{"compound": "CdZn3Se4", "space_group": "Pmm2", "method": "Stillinger-Weber (force field)", "cell volume per atom [Å³/atom]": 23.9}
{"compound": "Mg3BN3", "space_group": "P4/mmm", "system": "+1.2% uniaxial strain along [110]", "method": "PET-OMat-S (machine-learned potential)", "cell volume per atom [Å³/atom]": 11.0, "measured": "unstrained Mg3BN3 (P63/mmc): volume 12.46 Å³/atom (diffraction)"}
{"compound": "MgSbS₂Br", "space_group": "No. 12", "method": "HSE06 hybrid DFT", "cell volume per atom [Å³/atom]": 23.9}
{"compound": "LaPdGe2Si", "space_group": "I4mm", "system": "-2% biaxial strain in the (100) plane", "method": "MACE-MPA-0 (machine-learned potential)", "cell volume per atom [Å³/atom]": 19.6}
{"compound": "La2Ru2Zn", "space_group": "Immm", "method": "DFT (PBEsol)", "cell volume per atom [Å³/atom]": 20.7}
{"compound": "intermetallic Sc₃AuIn₂", "space_group": "No. 123", "method": "PET-OMat-S (machine-learned potential)", "cell volume per atom [Å³/atom]": 21.8}
{"compound": "cubic Cs₂HfBr₆", "method": "HSE06 hybrid DFT", "cell volume per atom [Å³/atom]": 38.3}
{"compound": "ordered Ta₁.₅Nb₁.₅S₂", "space_group": "No. 38", "method": "r2SCAN+D3(BJ)", "cell volume per atom [Å³/atom]": 17.2}
{"compound": "LaTaO₄ (lanthanum tantalum oxide)", "space_group": "No. 88", "system": "(001)-plane biaxial strain: +2.4%", "method": "r2SCAN meta-GGA", "cell volume per atom [Å³/atom]": 14.5, "measured": "unstrained LaTaO4 (Cmc21): volume 13.70 Å³/atom (diffraction)"}
{"compound": "YGa3", "space_group": "Pm-3m", "method": "PET-OMAD-S (machine-learned potential)", "cell volume per atom [Å³/atom]": 18.6}
{"compound": "NbNi2Ag", "space_group": "P4/mmm", "method": "r2SCAN meta-GGA", "cell volume per atom [Å³/atom]": 14.0}
{"compound": "intermetallic CuAl₃", "space_group": "No. 15", "method": "HSE06 hybrid DFT", "cell volume per atom [Å³/atom]": 15.1}
{"compound": "vacancy-ordered double perovskite Cs₂PtCl₆", "space_group": "No. 225", "method": "PET-OMat-S (machine-learned potential)", "cell volume per atom [Å³/atom]": 32.9, "measured": "volume 29.41 Å³/atom (diffraction)"}
{"compound": "intermetallic Ag₃Pt", "space_group": "No. 139", "method": "DFT (PBEsol)", "cell volume per atom [Å³/atom]": 16.1}
{"compound": "LiCu₂VSe₄ (lithium copper vanadium selenide)", "space_group": "No. 111", "method": "HISS+SOC", "cell volume per atom [Å³/atom]": 24.7}
{"compound": "ordered ZrSSe₀.₅Te₀.₅", "space_group": "No. 156", "system": "(0001)-plane biaxial strain: +1%", "method": "rVV10", "cell volume per atom [Å³/atom]": 26.1}
{"compound": "intermetallic Mn₂CoSn", "space_group": "No. 216", "system": "-1.2% strain applied along the [111] axis", "method": "r2SCAN meta-GGA", "cell volume per atom [Å³/atom]": 14.8}
{"compound": "intermetallic Y₂NiZn", "space_group": "No. 123", "method": "MACE-MPA-0 (machine-learned potential)", "cell volume per atom [Å³/atom]": 21.1}
{"compound": "Sr3Ca5N4Se", "space_group": "Cm", "method": "DFT (PBEsol)", "cell volume per atom [Å³/atom]": 23.7}
{"compound": "HfMoGe (hafnium molybdenum germanide)", "space_group": "No. 62", "system": "(100)-plane biaxial strain: +4.5%", "method": "DFT (PBEsol)", "cell volume per atom [Å³/atom]": 17.6}
{"compound": "intermetallic Ru₂Al₃", "space_group": "No. 164", "method": "r2SCAN meta-GGA", "cell volume per atom [Å³/atom]": 15.3}
{"compound": "MgSiSe₃", "space_group": "No. 148", "method": "DFT (PBEsol)", "cell volume per atom [Å³/atom]": 21.0}
{"compound": "ordered Mg₀.₅Zn₀.₅O", "space_group": "No. 59", "system": "(100)-plane biaxial strain: -0.75%", "method": "r2SCAN meta-GGA", "cell volume per atom [Å³/atom]": 9.4}
{"compound": "ZrPdAg", "space_group": "I4mm", "method": "HISS", "cell volume per atom [Å³/atom]": 17.9}
{"compound": "ordered ZnS₀.₅Te₀.₅", "space_group": "No. 156", "method": "Stillinger-Weber (force field)", "cell volume per atom [Å³/atom]": 24.3}
{"compound": "HfTaNi₄Si₄ (hafnium tantalum nickel silicide)", "space_group": "No. 65", "system": "at 15 GPa", "method": "r2SCAN meta-GGA", "cell volume per atom [Å³/atom]": 12.2}
{"compound": "intermetallic CoAuCu", "space_group": "No. 156", "system": "(112̄0)-plane biaxial strain: +3%", "method": "EAM (force field)", "cell volume per atom [Å³/atom]": 14.0}
{"compound": "ScIn₂N₃ (scandium indium nitride)", "space_group": "No. 164", "system": "(0001)-plane biaxial strain: -0.75%", "method": "r2SCAN+rVV10", "cell volume per atom [Å³/atom]": 12.1}
{"compound": "KAgF6", "space_group": "R-3m", "system": "at 1.5 GPa", "method": "vdW-DF-cx", "cell volume per atom [Å³/atom]": 14.5}
{"compound": "intermetallic BaPt₂Cd", "space_group": "No. 166", "method": "HSE06 hybrid DFT", "cell volume per atom [Å³/atom]": 26.1}
{"compound": "cubic KTaO₃", "method": "DFT (PBEsol)", "cell volume per atom [Å³/atom]": 12.7, "measured": "volume 12.69 Å³/atom (298 K, diffraction)"}
{"compound": "InAg₂Sb (indium silver antimonide)", "space_group": "No. 166", "method": "PET-OMat-S (machine-learned potential)", "remark": "doubtful: it relaxed to a cell whose proportions differ from the given one's by over 8%", "cell volume per atom [Å³/atom]": 22.8}